Calculated properties

We ran DFT-HSE06 on orthorhombic In$_{3}$Zn$_{3}$Pt$_{2}$PdZr$_{3}$ (space group Imm2) and found that its volume is 17.9 Å3/atom.
We ran DFT-PBEsol on Ba3Be3AsP2H3 (space group R3) and found that its volume is 17.0 Å3/atom.
When SrZnO2 (Pnma) is measured, the volume is 13.90 Å³/atom (diffraction). We ran DFT-r2SCAN on SrZnO2 (space group P3121) and found that its volume is 15.2 Å3/atom.
We ran DFT (LDA) on monoclinic BiVO$_{5}$ (space group C2/c) (+1.5% biaxial strain in the (001) plane) and found that its volume is 15.6 Å3/atom.